Simulation summary

When the (11-20) surface of AlTaCSi (R3m) (4.5 Å film) is calculated with AM05, the density of electronic states g(E) within roughly 0.2 eV on either side of the Fermi level is 0.445 states/eV per atom.
We ran optB86b-vdW on a sheet of Hf2TiS6 (C2/m) (1 layer) and found that its electron affinity (EA) is 5.72 eV.
We ran HSE06@PBE on the (11-20) surface of wurtzite SnC (5.3 Å film, hydrogen-capped) and found that its calculated E$_{gap}$ is 3.84 eV.
We ran PBE on a neutral Hg vacancy (site 3 of 3) in Cd2Hg3Se2Te3 (Cm) (30-atom cell, from the pure elements) and found that its defect formation enthalpy ΔH$_{f}$ is 1.77 eV.
We ran PBE on the (11-20) surface of BaSrO$_{2}$ (R-3m, No. 166) (9.6 Å film) and found that its ⟨d$_{NN}$⟩ is 2.512 Å, its slab thickness between the outermost nuclei is 7.651 Å and its shortest interatomic distance d$_{min}$ is 2.457 Å.
We ran LDA on hexagonal LaCl$_{3}$ and found that its mean atomic volume is 24.8 Å³ per atom.
When a two-dimensional structure of WS$_{2}$ (P6$_{3}$/mmc, No. 194) (2 layers) is calculated with HSE06@PBE, the IP is 5.49 eV. Experimentally, WS2 (R3m) has an ionisation energy of 5.74 eV (film, 1 layer).
When W$_{2}$Si$_{3}$Ge (Amm2, No. 38) is calculated with optB86b-vdW, the density of electronic states g(E) within roughly 0.2 eV on either side of the Fermi level is 0.111 states/eV per atom.